Simulation summary

monoclinic PdBe2I6 (C2/m) by optB86b-vdW => heat of formation -0.42 eV/atom
monoclinic Al2CuNiMn2 (C2/m) by r2SCAN => heat of formation -0.31 eV/atom
MoB2O6 (Cm) by r2SCAN => heat of formation -2.27 eV/atom
rhombohedral Al3CoO6 (R32) by r2SCAN => heat of formation -2.79 eV/atom
tetragonal SiTe4 (P-4) by r2SCAN => heat of formation 0.03 eV/atom
trigonal W3Sr (P-3m1) by r2SCAN => heat of formation 0.07 eV/atom
AuSbO (P-1) by r²SCAN+rVV10 => heat of formation -0.74 eV/atom
BaAl2Si2 (Cmcm) by r2SCAN => heat of formation -0.30 eV/atom
PbPtO3 (Fd-3m) by r2SCAN => heat of formation -0.83 eV/atom
Mg4Co5Ru3 (P-6m2) by r2SCAN => heat of formation 0.07 eV/atom
monoclinic VZrTbO6 (P2/c), no spin by r2SCAN => heat of formation -3.42 eV/atom
orthorhombic Au3Pd4V2 (Immm) by r2SCAN => heat of formation -0.21 eV/atom
hexagonal RuCaO5 (P6_3/mmc) by r2SCAN => heat of formation -1.33 eV/atom
tetragonal Ga3Co (P4_2/mnm) by r2SCAN => heat of formation -0.19 eV/atom [observed: formation enthalpy = -118 kJ/mol, or -0.305 eV per atom (give or take 0.023, by high-temperature direct synthesis calorimetry)]
rhombohedral GaFe3O6 (R3) by r²SCAN+U => heat of formation -1.80 eV/atom
orthorhombic Pd3Ge2 (Cmcm) by r2SCAN => heat of formation -0.44 eV/atom
cubic Sc3O4 (Fd-3m) by r2SCAN => heat of formation -3.57 eV/atom
orthorhombic BiTa7P (Pmmn) by r²SCAN+rVV10 => heat of formation -0.23 eV/atom
monoclinic Rh3WAs5 (P2_1) by r²SCAN+rVV10 => heat of formation -0.40 eV/atom
triclinic Ba(VO)2(PO4)2·4H2O (P-1) by r²SCAN+U => heat of formation -2.01 eV/atom
triclinic CrHo2O2S4 (P-1) by r²SCAN+rVV10 => heat of formation -2.23 eV/atom
hexagonal Ti2PN (P6_3/mmc) by r²SCAN+rVV10 => heat of formation -1.56 eV/atom
monoclinic Ge2S3F2 (P2_1/c) by r²SCAN+rVV10 => heat of formation -1.17 eV/atom
monoclinic RuCrSbO7 (Cc) by r²SCAN+U+rVV10 => heat of formation -1.53 eV/atom